Q: What does optPBE-vdW give for Nb8Te3 (R-3m, no. 166)?
A: The volume is 20.3 Å³ per atom.

Q: What does HSE06 give for Sc4ZrTaCo6 (I4/mmm, no. 139)?
A: The volume is 16.2 Å³ per atom.

Task: estimate the PET-MAD-S 1.6 (machine-learned potential) result for CdSn4Se5 (I4/mmm, no. 139).
Answer: formation energy -0.46 eV per atom

Task: estimate the optPBE-vdW result for S (I4/mmm, no. 139) (remark: without LO-TO splitting).
Answer: highest zone-center phonon frequency 699 cm⁻¹
Experiment gives S (Fddd) a highest zone-centre phonon of 476.8 cm⁻¹ (vibrational spectroscopy below 20 K).

Task: estimate the EAM (force field) result for FeCo3Ni3 (R3m, no. 160).
Answer: lowest optical phonon at the zone centre (negative if imaginary) 55.56 cm⁻¹

Q: What does MACE-MPA-0 (machine-learned potential) give for HfZrIr2Co2Cd2 (P-4m2)?
A: The elastic constant C44 is 90.05 GPa, the Poisson's ratio (Hill average) is 0.366, the longitudinal speed of sound in a polycrystal is 4.229 km/s, the transverse speed of sound in a polycrystal is 1.945 km/s and the elastic Debye temperature is 256.9 K.

Q: What does evGW@r2SCAN give for monoclinic ZrO2?
A: The calculated smallest direct gap is 5.917 eV.
In the lab, it shows a smallest direct gap of 5.3 eV (monoclinic, electron energy loss spectroscopy).

Q: What does HSE06 give for OsTlBr6 (R-3m) (+0.75% uniaxial strain along [11-20])?
A: The calculated band gap is 1.43 eV.

Q: What does PET-OMAD-S (machine-learned potential) give for Pb4SSe2Te (Imma) (Imma order with 46% unlike pairs)?
A: The energy relative to the P2/m order is -0.023 meV/atom.

Q: What does SevenNet-0 (machine-learned potential) give for MgAl2TiO6 (P-3m1, no. 164) (remark: without LO-TO splitting)?
A: The highest zone-center phonon frequency is 900 cm⁻¹.

Task: estimate the PET-OMat-S (machine-learned potential) result for MnCo2Pt8 (C2/m, no. 12) (-2% biaxial strain in the (100) plane).
Answer: volume 14.5 Å³ per atom

Task: estimate the PBEsol+SOC result for LiCrTe2 (P-3m1).
Answer: net magnetic moment 0.75 μB per atom

Task: estimate the r2SCAN result for CoPt5 (C2/m, no. 12).
Answer: density of states within about 0.2 eV of the Fermi level 0.988 states/eV per atom, spin polarisation near the Fermi level -25.37 % and largest spin moment on one atom 2.277 μB

Q: What does BEEF-vdW give for Pb5Ge4Si7 (Pm, no. 6) (+5.4% shear strain between [010] and [001])?
A: The density of states within about 0.4 eV of the Fermi level is 0.229 states/eV per atom.

Q: What does LDA give for CaNiCl6 (R-3, no. 148)?
A: The formation energy is -1.30 eV per atom.

Q: What does HSE06 give for LaYBi2 (P4/mmm, no. 123)?
A: The calculated band gap is 0.00 eV.